| Formula | Symmetry | Case | Functional | Result | experiment |
|---|---|---|---|---|---|
| half-Heusler TiPdSn | F-43m | - | PBEsol | D_calc 7.871 g/cm^3; average distance from each atom to its closest neighbor 2.654 angstrom; unit-cell edge length a 6.130 angstrom; average distance from the Ti site to its 4 nearest neighbors 2.654 angstrom | - |
| HfSnC2 | P-4m2 | - | r2SCAN | D_calc 8.290 g/cm^3; average distance from each atom to its closest neighbor 2.177 angstrom; unit-cell edge length a 3.580 angstrom; unit cell dimension c 5.021 angstrom; average distance from the Sn site to its 4 nearest neighbors 2.205 angstrom | - |
| LuAsO3 | R-3c, #167 | - | r2SCAN | D_calc 7.150 g/cm^3; average distance from each atom to its closest neighbor 2.003 angstrom; unit-cell edge length a 5.640 angstrom; unit cell dimension c 15.07 angstrom; average distance from the As site to its 3 nearest neighbors 1.946 angstrom | - |
| alpha-beryllia | - | - | PBEsol | D_calc 3.015 g/cm^3; average distance from each atom to its closest neighbor 1.646 angstrom; unit-cell edge length a 2.696 angstrom; unit cell dimension c 4.377 angstrom; average distance from the Be site to its 4 nearest neighbors 1.648 angstrom | density 3.01 g/cm³ (wurtzite, X-ray density), a = 2.69 Å |
| Au4Sc | I4/m, #87 | - | PBEsol | D_calc 16.07 g/cm^3; average distance from each atom to its closest neighbor 2.868 angstrom; unit-cell edge length a 6.529 angstrom; unit cell dimension c 4.037 angstrom; average distance from the Au site to its 12 nearest neighbors 2.900 angstrom | - |
| NiAgIr2 | P4/mmm | - | PBEsol | D_calc 16.58 g/cm^3; average distance from each atom to its closest neighbor 2.650 angstrom; unit-cell edge length a 3.747 angstrom; unit cell dimension c 3.929 angstrom; average distance from the Ir site to its 12 nearest neighbors 2.693 angstrom | - |
| LiYTe2 | R-3m | - | PBEsol | D_calc 5.301 g/cm^3; average distance from each atom to its closest neighbor 3.003 angstrom; unit-cell edge length a 4.276 angstrom; unit cell dimension c 20.83 angstrom; average distance from the Te site to its 6 nearest neighbors 3.018 angstrom | - |
| α-elemental tin | Fd-3m, #227 | - | PBEsol | D_calc 5.646 g/cm^3; average distance from each atom to its closest neighbor 2.831 angstrom; unit-cell edge length a 6.537 angstrom; average distance from the Sn site to its 4 nearest neighbors 2.831 angstrom | density 5.765 g/cm³ (gray tin), a = 6.49 Å (α (grey, cubic)) |
| ScGaN2 | Cm | - | PBEsol | D_calc 4.790 g/cm^3; average distance from each atom to its closest neighbor 1.975 angstrom; unit-cell edge length a 11.32 angstrom; b lattice parameter 3.375 angstrom; unit cell dimension c 6.092 angstrom; lattice parameter β (conventional cell) 121.8 deg | - |
| CsCl-type AuLu | - | +3% biaxial strain in the (001) plane | PBEsol | D_calc 14.31 g/cm^3; average distance from each atom to its closest neighbor 3.041 angstrom; d_min(Au–first shell) 3.041 angstrom; d_max from Au to its first coordination shell 3.041 angstrom; lattice strain perpendicular to the (001) planes -3.329 % | - |
| ZrMoC2 | P-6m2 | - | PBEsol | D_calc 7.851 g/cm^3; average distance from each atom to its closest neighbor 2.203 angstrom; unit-cell edge length a 3.098 angstrom; unit cell dimension c 5.374 angstrom; average distance from the Mo site to its 6 nearest neighbors 2.168 angstrom | - |
| LaLi | P4/mmm, #123 | - | PBEsol | D_calc 4.363 g/cm^3; average distance from each atom to its closest neighbor 3.328 angstrom; La–neighbour distance averaged over the 12 closest atoms 3.417 angstrom; Li–neighbour distance averaged over the 12 closest atoms 3.417 angstrom | - |
| zinc-blende AlP | F-43m | - | PBEsol | D_calc 2.355 g/cm^3; average distance from each atom to its closest neighbor 2.368 angstrom; unit-cell edge length a 5.468 angstrom; average distance from the Al site to its 4 nearest neighbors 2.368 angstrom | density 2.42 g/cm³ (zincblende, 298 K), a = 5.46 Å (300 K) |
| fluorite-type titanium dihydride | - | -1.5% biaxial strain in the (001) plane | PBEsol | D_calc 3.946 g/cm^3; average distance from each atom to its closest neighbor 1.897 angstrom; d_min(Ti–first shell) 1.897 angstrom; d_max from Ti to its first coordination shell 1.897 angstrom; lattice strain perpendicular to the (001) planes 3.264 % | unstrained TiH2 (fcc, Fm-3m): density 3.75 g/cm³ |
| Al5Co | P2/m, #10 | - | PBEsol | D_calc 3.742 g/cm^3; average distance from each atom to its closest neighbor 2.593 angstrom; unit-cell edge length a 4.699 angstrom; b lattice parameter 2.815 angstrom; unit cell dimension c 6.504 angstrom; lattice parameter β (conventional cell) 90.96 deg | - |
| WAlCAs | P3m1, #156 | - | r2SCAN | D_calc 7.723 g/cm^3; average distance from each atom to its closest neighbor 2.126 angstrom; unit-cell edge length a 3.612 angstrom; unit cell dimension c 5.668 angstrom; average distance from the As site to its 4 nearest neighbors 2.426 angstrom | - |
| WSi3C4 | P3m1, #156 | - | PBEsol | D_calc 5.995 g/cm^3; average distance from each atom to its closest neighbor 1.903 angstrom; unit-cell edge length a 3.086 angstrom; unit cell dimension c 10.61 angstrom; average distance from the W site to its 4 nearest neighbors 2.042 angstrom | - |
| ZnO | F-43m | +2.4% uniaxial strain along [110] | PBEsol | D_calc 5.708 g/cm^3; average distance from each atom to its closest neighbor 1.974 angstrom; d_min(Zn–first shell) 1.974 angstrom; d_max from Zn to its first coordination shell 1.975 angstrom; average lateral strain -0.932 % | unstrained ZnO (zincite, P63mc): density 5.6 g/cm³ |
| LaB2C2 | P4/mbm, #127 | - | PBEsol | D_calc 5.410 g/cm^3; average distance from each atom to its closest neighbor 1.787 angstrom; unit-cell edge length a 5.382 angstrom; unit cell dimension c 3.911 angstrom; average distance from the La site to its 16 nearest neighbors 2.835 angstrom | a = 5.402, c = 3.959 Å (diffraction) |
| In2ScN3 | P-3m1 | - | PBEsol | D_calc 7.279 g/cm^3; average distance from each atom to its closest neighbor 2.280 angstrom; unit-cell edge length a 3.257 angstrom; unit cell dimension c 7.863 angstrom; average distance from the Sc site to its 6 nearest neighbors 2.245 angstrom | - |
| ordered Mg0.75Cd0.25Se | P-43m, #215 | - | PBEsol | D_calc 3.905 g/cm^3; average distance from each atom to its closest neighbor 2.578 angstrom; unit-cell edge length a 5.973 angstrom; average distance from the Cd site to its 4 nearest neighbors 2.638 angstrom | - |
| fcc lanthanum metal | Fm-3m, #225 | -1% biaxial strain in the (001) plane | PBEsol | D_calc 7.022 g/cm^3; average distance from each atom to its closest neighbor 3.575 angstrom; d_min(La–first shell) 3.575 angstrom; d_max from La to its first coordination shell 3.605 angstrom; lattice strain perpendicular to the (001) planes 0.622 % | unstrained La (fcc, Fm-3m): density 6.166 g/cm³ |
| zinc-blende cadmium(II) sulfide | - | -1.2% biaxial strain in the (001) plane | PBEsol | D_calc 4.868 g/cm^3; average distance from each atom to its closest neighbor 2.521 angstrom; d_min(Cd–first shell) 2.521 angstrom; d_max from Cd to its first coordination shell 2.521 angstrom; lattice strain perpendicular to the (001) planes 1.761 % | unstrained CdS (cubic, F-43m): density 4.82 g/cm³ |
| α-scandium | - | - | PBEsol | D_calc 3.157 g/cm^3; average distance from each atom to its closest neighbor 3.168 angstrom; unit-cell edge length a 3.279 angstrom; unit cell dimension c 5.079 angstrom; average distance from the Sc site to its 12 nearest neighbors 3.223 angstrom | density 3 g/cm³ (α, 300 K), a = 3.31, c = 5.27 Å (293 K) |
| NbMoCSi | P3m1 | - | PBEsol | D_calc 7.339 g/cm^3; average distance from each atom to its closest neighbor 2.291 angstrom; unit-cell edge length a 2.974 angstrom; unit cell dimension c 6.763 angstrom; average distance from the Nb site to its 3 nearest neighbors 2.257 angstrom | - |
| copper indium disulfide | R-3m, #166 | - | PBEsol | D_calc 4.482 g/cm^3; average distance from each atom to its closest neighbor 2.235 angstrom; unit-cell edge length a 3.859 angstrom; unit cell dimension c 20.89 angstrom; mean first-shell distance ⟨R⟩ for the S site 2.107 angstrom | CuInS2 (chalcopyrite, I-42d): density 4.75 g/cm³ |
| tantalum mononitride | P63/mmc, #194 | - | PBEsol | D_calc 15.47 g/cm^3; average distance from each atom to its closest neighbor 2.198 angstrom; unit-cell edge length a 2.945 angstrom; unit cell dimension c 5.574 angstrom; average distance from the Ta site to its 6 nearest neighbors 2.198 angstrom | a = 3.048, c = 4.918 Å (diffraction); TaN (ε, hexagonal, P-62m): density 14.3 g/cm³ |
| NaCl-type calcium monoselenide | - | - | PBEsol | D_calc 3.913 g/cm^3; average distance from each atom to its closest neighbor 2.934 angstrom; unit-cell edge length a 5.868 angstrom; average distance from the Ca site to its 6 nearest neighbors 2.934 angstrom | density 3.82 g/cm³, a = 5.91 Å (host lattice for dilute Eu2+ doping) |
| SiO2 | I41/amd | - | PBEsol | D_calc 3.873 g/cm^3; average distance from each atom to its closest neighbor 1.760 angstrom; unit-cell edge length a 3.494 angstrom; unit cell dimension c 8.439 angstrom; shortest distance between silicon and a neighbouring atom 1.760 angstrom | SiO2 (hexagonal): density 2650 kg/m³, or 2.65 g/cm³ (298 K) |
| Al2S3 | Cc | - | PBEsol | D_calc 2.349 g/cm^3; lattice parameter β (conventional cell) 121.6 deg | Al2S3 (wurtzite, P63mc): density 2.55 g/cm³ |
| B1 strontium monoselenide | - | -2.4% uniaxial strain along [110] | PBEsol | D_calc 4.706 g/cm^3; average distance from each atom to its closest neighbor 3.079 angstrom; d_min(Sr–first shell) 3.079 angstrom; d_max from Sr to its first coordination shell 3.102 angstrom; average lateral strain 0.654 % | unstrained SrSe (Fm-3m): density 4.54 g/cm³ |
| VTiC2 | R-3m, #166 | - | r2SCAN | D_calc 5.370 g/cm^3; average distance from each atom to its closest neighbor 2.105 angstrom; unit-cell edge length a 2.992 angstrom; unit cell dimension c 14.70 angstrom; average distance from the V site to its 6 nearest neighbors 2.091 angstrom | - |